DFT results

Formula  Space group  Case  Theory  Remark  Result  measured
Pb2MoO5  C2/m, monoclinic  -  PBEsol  -  volume 17.3 Å^3/atom  volume 17.19 Å³/atom (293 K, diffraction)
Hf2VSe6  -  2D slab, biaxial in-plane strain ε = -1%  PBE  -  magnetic moment 0.13 μ_B/atom  -
C14 YOs2  P63/mmc  -4.5% biaxial strain in the (0001) plane  PBEsol  -  volume 16.6 Å^3/atom  -
CrCoAs  P4/nmm, tetragonal  +4.5% equibiaxial strain in (001), other strain components zero  LDA  -  magnetic moment 0.70 μ_B/atom  -
AuCdSb  F-43m  -1.2% uniaxial strain along [001]  PET-OMat-S (machine-learned potential)  -  strain energy per atom 0.120 meV per atom; uniaxial tensile stress (negative in compression) -0.140 GPa  -
Hg4SSeTe2  Pm  at 1.5 GPa  LDA  -  volume 28.9 Å^3/atom  -
Ir2CoAl3  C2/m  +2.4% uniaxial strain along [010], other dimensions held  PBE  doubtful  density of states N(E) averaged over approximately E_F ± 0.4 eV 0.343 states/eV per atom; spin polarization ratio near the Fermi energy 14.97 %  -
InAlO3  R-3c, rhombohedral  -  MACE-MPA-0 (machine-learned potential)  -  lowest Γ-point phonon frequency excluding acoustic modes (imaginary reported as negative) -147.2 1/cm  -